{"compound": "delta-WN", "space_group": "P-6m2", "system": "+1.6% biaxial strain in the (0001) plane", "method": "SevenNet-l3i5 (machine-learned potential)", "average volume per atom [Å3/atom]": 11, "expt.": "unstrained WN (P-6m2): volume 10.23 Å³/atom (diffraction)"}
{"compound": "Ge2V2Te5", "space_group": "P-3m1", "system": "ordered P-3m1 structure with 29% unlike-atom pairs", "method": "rVV10", "average volume per atom [Å3/atom]": 27}
{"compound": "ordered In0.25Al0.75N", "space_group": "P3m1", "system": "(0001)-plane biaxial strain: +2%", "method": "PBEsol", "lattice constant a [Å]": 3.271, "unit cell dimension c [Å]": 20.67, "mass density [g cm⁻³]": 4.367, "average distance from each atom to its closest neighbor [Å]": 1.922, "minimum first-shell distance around Al [Å]": 1.881, "longest Al bond length in the first coordination shell [Å]": 1.964}
{"compound": "Bi3Ni4Sb", "space_group": "P-6m2", "system": "under uniaxial strain of -3% in the [1-100] direction", "method": "PBEsol", "average volume per atom [Å3/atom]": 18}
{"compound": "Y3Si2Cl", "space_group": "P-3m1", "method": "PBEsol", "average volume per atom [Å3/atom]": 23}
{"compound": "AlB4N5", "space_group": "R3m", "system": "(10-10)-plane biaxial strain: +2%", "method": "PBE", "orientationally averaged effective hole mass (harmonic average) [m_0]": 0.962}
{"compound": "HfZrGe2O8", "space_group": "Cm", "method": "MACE-MPA-0 (machine-learned potential)", "average volume per atom [Å3/atom]": 13}
{"compound": "TiHfPb2O6", "space_group": "Pmm2", "method": "PBE", "ΔH_f [eV per atom]": -2.5}
{"compound": "ZrCo2Si6", "space_group": "Immm", "method": "SevenNet-l3i5 (machine-learned potential)", "average volume per atom [Å3/atom]": 14}
{"compound": "Mg2NCl", "space_group": "R-3m", "method": "LDA", "effective mass of electrons [m_0]": 0.23}
{"compound": "Pt4Ge3", "space_group": "C2/m", "method": "PW91", "density of states within about 0.2 eV of the Fermi energy [states/eV per atom]": 0.389}
{"compound": "ScMg2SbO2", "space_group": "I4/mmm", "system": "under 4 GPa pressure", "method": "PBEsol", "average volume per atom [Å3/atom]": 14}
{"compound": "In2GaSb3", "space_group": "P3m1", "method": "HSE06", "calculated electronic band gap [eV]": 0.0}
{"compound": "Ni6FeMn", "space_group": "P4/mmm", "system": "(001)-plane biaxial strain: +2%", "method": "PBE", "average volume per atom [Å3/atom]": 11}
{"compound": "CsTlAs2F12", "space_group": "P-1", "system": "-2.4% biaxial strain in the (001) plane", "method": "PBE", "effective mass of electrons [m_0]": 1.03}
{"compound": "AgMo", "space_group": "P4/mmm", "system": "(001)-plane biaxial strain: +2.4%", "method": "PBEsol", "remark": "doubtful", "strain energy [meV per atom]": 18.50}